DFT results

compound  space group  system  method  remark  result  measured
zirconium tantalum nitride ZrTaN2  P-6m2, #187  -  WC  -  density of states within about 0.2 eV of the Fermi level 0.354 states/eV per atom; mean Fermi velocity 4.601 10⁵ m/s  -
MgCdB2C2  Pmm2, #25  -  DFT-PBEsol  -  calculated band gap 0.00 eV  -
Hf-Ni-Sn compound Hf5NiSn3  P6_3/mcm, #193  -  DFT-PBE  -  lattice constant a 8.576 Å; lattice constant c 5.803 Å  -
BaSrVSnO6  P3m1, #156  -  DFT-PBE  -  largest spin moment on one atom 0.933 μB  -
barium gallium tantalum oxide Ba4GaTaO8  C2/m, #12  -  MACE-MPA-0 (machine-learned potential)  -  lowest optical phonon at the zone centre (negative if imaginary) 70.23 cm⁻¹  -
MgZr2O5  Cmcm  -1.5% biaxial strain in the (001) plane  DFT-PBEsol  -  mean electron effective mass 1.30 electron masses  -
lead hafnium tin oxide Pb2HfSnO6  I4mm, #107  using the Pb2TiSnO6 cell parameters  mBJ  -  calculated band gap 3.54 eV  -
indium aluminum antimonide InAl3Sb4  Pmm2, #25  biaxial ε_∥ = -0.75%, (100) plane  DFT-PBE  doubtful  mean electronic relative permittivity 14.25; long-wavelength refractive index (mean over directions) 3.775  -
Bh CoPt  P-6m2  -  SevenNet-l3i5 (machine-learned potential)  -  lowest optical phonon at the zone centre (negative if imaginary) 95.77 cm⁻¹  -
cobalt copper rhodium oxide CoCuRh4O8  F-43m, #216  -  RPBE  -  largest spin moment on one atom 2.415 μB  -
Mn2Fe2Co10NiPd  I4/mmm  -1% biaxial strain in the (001) plane  DFT-PBEsol  -  lattice constant a 4.935 Å; lattice constant c 14.06 Å; density 9.466 g/cm³; mean distance to the nearest neighbour 2.437 Å; shortest distance from Mn to its first shell of neighbours 2.435 Å; longest distance from Mn to its first shell of neighbours 2.468 Å  -
lanthanum manganese iron germanide LaMnFeGe2  I-4m2, #119  ε_[110] = +3%, uniaxial  DFT-PBE  doubtful  lattice constant a 4.197 Å; lattice constant c 10.46 Å; density 7.122 g/cm³; mean distance to the nearest neighbour 2.601 Å; shortest distance from Ge to its first shell of neighbours 2.442 Å; longest distance from Ge to its first shell of neighbours 2.442 Å  -
wurtzite indium mononitride  -  biaxially strained by -4.5% in the (10-10) plane, cell otherwise fixed  DFT-r2SCAN  -  energy relative to the unstrained cell 69.86 meV/atom; mean in-plane stress, positive in tension -16.99 GPa  -
Si8C7Ge  Pm, #6  +2.4% strain along the [001] axis, no transverse cell relaxation  PET-OMAD-S (machine-learned potential)  -  energy relative to the unstrained cell 8.295 meV/atom; uniaxial stress, positive in tension 9.368 GPa  -
copper dialuminide  Fm-3m, #225  using the PtAl2 cell parameters  DFT-PBE  -  bulk modulus 63 GPa  unstrained CuAl2 (I4/mcm): bulk modulus 113.4 GPa (4.2 K, ultrasonic pulse-echo)
tantalum tungsten nitride Ta3WN4  Imm2, #44  -  DFT-r2SCAN  -  lattice constant a 2.930 Å; lattice constant b 11.51 Å; lattice constant c 5.058 Å; density 15.24 g/cm³; mean distance to the nearest neighbour 2.212 Å; shortest distance from Ta to its first shell of neighbours 2.206 Å  -